Simulation summary

## Mo(110) surface, no adsorbates or surface termination groups, reaction OMe* → O* + CH3* (ligand's decomposition on a metal; following MeOH → OMe* + H), A = 1.12 nm² per surface cell
transition-state theory on rev-vdW-DF2//r2SCAN+rVV10 results
remark: a structure isn't fully relaxed
log10 of the rate constant in s⁻¹ at 100 °C: -1.3
log10 of the rate constant in s⁻¹ at 200 °C: 1.9
log10 of the rate constant in s⁻¹ at 300 °C: 3.9
log10 of the rate constant in s⁻¹ at 400 °C: 5.4

## SiO2-covered Si(001), Si atom (bonded to 3 O at 1.61 to 1.62 Å and 1 Si at 2.32 Å; 1.4 Å from the defect's centre; 5.1 Å into the amorphous SiO2 from the interface) at an O vacancy (charge 0; 5.3 Å into the amorphous SiO2 from the interface) in a stack
HSE06 ΔSCF results
remark: atoms' shifts narrowly missed their lab check; one small model of the interface; the frozen core made Si's shifts 12% too large in test molecules
Si 2p CLS vs. the same atom with the defect absent: -0.73 eV

## NiAl (nickel monoaluminide) [Pm-3m, No. 221], (320) slab, miscut from (110), not reconstructed, second most favorable edge in PBEsol at the middle of the chemical potential range, most undercoordinated atom Ni with 8 neighbors, 0.5 Al atoms per period short of the bulk-plus-terrace count
LDA on rescaled PBEsol geometries results
remark: not checked against measurements
work function Φ: 4.9 eV
observed: NiAl (Pm-3m): work function 4.8 eV (single crystal, (110) face)

## amorphous In-Ga oxide (In:Ga = 1:1), O atom (bonded to 1 In and 2 Ga; 3.67 Å from the defect) at an O vacancy (charge +2; the missing O was bonded to 2 In and 1 Ga; nearest metals In at 2.1 Å, Ga at 2.5 Å, In at 2.6 Å, In at 3.2 Å and In at 3.3 Å)
r²SCAN results
remark: such values missed their lab check; a learned potential made the glass; includes a lasting rearrangement of the glass
C_Q(¹⁷O): 6.81 MHz
electric-field-gradient (EFG) asymmetry η: 0.12

## TiO2 glass, reaction Ti-O + H2O → Ti-OH + H-O of one molecule with one Ti-O bond, attack on Ti bonded to 6 O, cleaving one typical 1.92 Å bond to O that links 3 Ti, at 97° and 155° to that bond
PBE0-D3(BJ) on r2SCAN+rVV10 geometries results
remark: a learned potential made the glass; the attacked bond doesn't fully break; a higher saddle may lie on the way
calculated zone-center band gap of the transition-state supercell: 4.94 eV

## amorphous Al2O3 with 7.2 OH/nm², reaction Mo(MeCp)(CO)2(NO) → Mo(MeCp)(CO)(NO)* + CO (Mo(MeCp)(CO)2(NO) = dicarbonyl(methylcyclopentadienyl)(nitrosyl)molybdenum) at a full inhibitor layer of acetic acid (bound by AcOH + OH* → C2H3O2* + H2O; 5.4 per nm²), less one molecule per cell,, at a gas pressure of 10 Pa, in a 1.11 nm² simulation cell
transition-state theory on r2SCAN+rVV10 results
remark: not checked against measurements; one patch of a glass that a learned potential made; the reference layer relaxed to a lower form; the slab has a lower form; with estimated vibrations
log10(net TOF / s⁻¹) at 150 °C, without competing reactions: -28.0
log10(net TOF / s⁻¹) at 250 °C, without competing reactions: -23.2
log10(net TOF / s⁻¹) at 350 °C, without competing reactions: -19.9

## otherwise hydrogen-terminated Si(001)-2×1 surface, reaction SnCl2(g) → SnCl2* (addition to dangling bonds; the Sn atom bridges the two sites) at the two atoms of one dimer (bare Ge and bare Ge), in-plane supercell area of 2.36 nm²
r2SCAN+rVV10 results
change in the cell's outward dipole (with the products adsorbed, from the surface before the step): -0.49 e Å

## Cu2O(100) model of the Cu native oxide, with 5.6 bridging OH sites per nm², reaction O-H* + Hf(MeCp)2Me(OMe) → O-Hf(MeCp)2Me* + MeOH (Hf(MeCp)2Me(OMe) = methoxo(methyl)bis(methylcyclopentadienyl)hafnium), at a gas pressure of 10 Pa, in a 1.43 nm² simulation cell
transition-state theory on optB88-vdW//r2SCAN+rVV10 results
remark: r2SCAN+rVV10 missed its lab check on sticking probabilities
log10(net TOF / s⁻¹) at 150 °C, without competing reactions: 2.1
log10(net TOF / s⁻¹) at 250 °C, without competing reactions: 0.8
log10(net TOF / s⁻¹) at 350 °C, without competing reactions: 0.0
log10(net TOF / s⁻¹) at 450 °C, without competing reactions: -0.6